DFT results

1. ZnBa$_2$SeO$_6$ (Fm-3m): DFT-r2SCAN a-axis length 7.975 Å, D$_{calc}$ 6.743 g/cc, average nearest-neighbor distance 2.066 Å, minimum distance from Ba to its nearest neighbors 2.824 Å, maximum first-shell Ba–neighbour separation r$_{max}$ 2.824 Å
2. ThCr2Si2-type Ni$_2$LaAs$_2$, biaxially strained by +0.75% in the (001) plane: DFT-r2SCAN a-axis length 4.144 Å, unit cell dimension c 10.07 Å, D$_{calc}$ 7.796 g/cc, average nearest-neighbor distance 2.539 Å, minimum distance from Ni to its nearest neighbors 2.364 Å, maximum first-shell Ni–neighbour separation r$_{max}$ 2.364 Å; vs experimental value: unstrained Ni2LaAs2 (tetragonal ThCr2Si2-type, I4/mmm): c = 9.93 Å (diffraction)